With PBE0@PBE, we obtain for a monoclinic KO$_3$Cl(010) slab (11.2 Å film) a theoretical smallest direct gap of 7.766 eV. Experiment gives bulk KO3Cl (P21/m) a band gap of 8.0 eV (reflection and photoemission yield spectra).
Calculations on the (11-20) surface of SnSiGe2 in R3m (4.1 Å film, hydrogen-capped) with PBEsol yield a valence band maximum below the vacuum level of 4.95 eV.
Calculations on a fcc aluminium(001) slab (4.0 Å film) with r²SCAN yield a mean NN distance of 2.824 Å, a film thickness (nucleus to nucleus) of 2.029 Å and a minimum distance between any two atoms of 2.824 Å.
With PBE, we obtain for neutral interstitial strontium in monoclinic strontium dialuminate in #15 (24-atom cell, from the pure elements) (remark: doubtful: it includes the strain energy of another functional's geometry) a formation enthalpy of 2.64 eV.
With PBE, we obtain for tetragonal Cs$_3$KTa$_2$Cl$_{12}$ in #115 an alloy formation enthalpy from the Fm$\bar{3}$m parent compounds Cs$_2$TaCl$_6$ and K$_2$TaCl$_6$ of 2.846 meV atom⁻¹.
Calculations on orthorhombic GeSnSTe in #38 with rev-vdW-DF2 yield an a-axis lattice constant of 4.208 Å, a b lattice parameter of 4.171 Å, a unit-cell edge length c of 11.81 Å, a calculated density of 5.623 g/cm3, a mean NN distance of 2.677 Å and a mean spacing of neighbouring layers of 5.906 Å.
With r²SCAN, we obtain for orthorhombic Hf$_2$TiSnO$_8$ in #71 (remark: doubtful: it includes the strain energy of another functional's geometry) an alloy formation enthalpy from the Cmmm parent compounds HfTiO$_4$ and HfSnO$_4$ of 15.19 meV atom⁻¹.
With r²SCAN, we obtain for selenium on the arsenic site in trigonal In$_3$NAsSb in #156 (1 in 4) (remark: doubtful) a density of states within about 0.4 eV of the Fermi energy of 0.191 states/eV per atom.
Calculations on monoclinic Ga$_6$PNAs$_3$Sb in #8 with RPBE yield a density of states within about 0.4 eV of the Fermi energy of 0.084 states/eV per atom.
Calculations on an orthorhombic TiNiGeSi(100) slab in #31 (7.7 Å film) with r²SCAN yield a specific surface energy of 1.24 J/m^2.
With PBE, we obtain for a trigonal SnSi$_2$Ge$_3$(11$\bar{2}$0) slab in #156 (8.1 Å film, hydrogen-capped) an electron affinity χ of 3.35 eV.
Calculations on a cubic CuAl$_3$(111) slab in #221 (9.1 Å film) with PBE yield a mean NN distance of 2.699 Å, a film thickness (nucleus to nucleus) of 6.841 Å and a minimum distance between any two atoms of 2.663 Å.